Crystal; Symmetry; Case; lab value; Theory; Remark; Result
wurtzite HgTe (101̄0) surface; -; 16.0 Å film; bulk HgTe (F-43m): band gap 0 eV (a semimetal, at an unstated temperature); HSE03; -; theoretical band-gap energy 0.62 eV
tetragonal LaSi₂TaO₈; I4̄m2; neutral lanthanum vacancy (V_La), 48-atom cell, from the pure elements; -; vdW-DF-cx; doubtful: it includes the strain energy of another functional's geometry; formation energy 14.29 eV
AgHF2; R-3m; (11-20) surface, 9.3 Å film; -; GGA-PBE; -; ionization energy 5.77 eV
Ni9Al2Ge; P-3m1; (0001) surface, 18.3 Å film; -; r²SCAN; doubtful: it includes the strain energy of another functional's geometry; E_surf 2.17 J/m^2
trigonal Sn₂S₂SeTe; P3m1; -; -; r2SCAN+rVV10; -; electronic DOS in a window of about ±0.4 eV centered on the Fermi energy 0.200 states/eV per atom
YAuSn; P63mc; (10-10) surface, 8.2 Å film; -; GGA-PBE; -; theoretical band-gap energy 0.00 eV
trigonal InGaPSb; P3m1; silicon atom occupying a phosphorus lattice site (Si_P), under -2.4% of biaxial strain in the (0001) plane (on the ordered crystal's own axes), 25% Si; -; GGA-PBE; -; "a-axis lattice constant 4.187 Å; lattice parameter c 7.226 Å; average of the 4 shortest interatomic distances from the doping site 2.506 Å; ΔV_atom/V_atom 1.217 %"
TaNb2CN2; P-6m2; neutral C vacancy, under +1.5% of biaxial strain in the (0001) plane (on the ordered crystal's own axes), 24-atom cell; -; GGA-PBEsol; -; "average outward breathing displacement of the defect's nearest neighbours 0.035 Å; maximum host-atom displacement 0.035 Å"
TaVRu2; P4/mmm; (110) surface, 8.3 Å film; -; GGA-PBEsol; -; WF 4.81 eV
tetragonal strontium zirconium titanium oxide (Sr₂ZrTiO₆); I4/m; neutral strontium vacancy (V_Sr), 40-atom cell; -; r²SCAN; -; "theoretical largest energy gap near the Fermi level 3.041 eV; theoretical gap between the highest occupied and lowest unoccupied levels 0.000 eV"
CuAu-type NaBi (110) surface; -; 14.4 Å film; -; AM05; -; WF 2.72 eV
rhombohedral InGaAsSb; R3m; sulfur atom occupying an antimony lattice site (S_Sb), 1 in 7; -; r²SCAN; -; electronic DOS in a window of about ±0.4 eV centered on the Fermi energy 0.109 states/eV per atom
trigonal Au₂ZnSiO₄; P3̄m1; neutral oxygen vacancy (V_O) (3-fold site), 32-atom cell; -; GGA-PBE; doubtful; electronic DOS in a window of about ±0.4 eV centered on the Fermi energy 0.570 states/eV per atom
ZrPtS4; Imma; -; -; PET-MAD-S 1.6 (machine-learned potential); -; "G_Hill 25.22 GPa; VRH Young's modulus 63.38 GPa; highest phonon frequency at q = 0 for the cell used in the calculation 336.5 cm⁻¹"
monoclinic In₄TeSe₂S; Pm; 2D form, 2 layers; -; LAK; -; theoretical band-gap energy 1.63 eV
monoclinic Ni₂GeSi (001) surface; P2₁; 4.7 Å film; -; GGA-PBE; -; electronic DOS in a window of about ±0.2 eV centered on the Fermi energy 0.410 states/eV per atom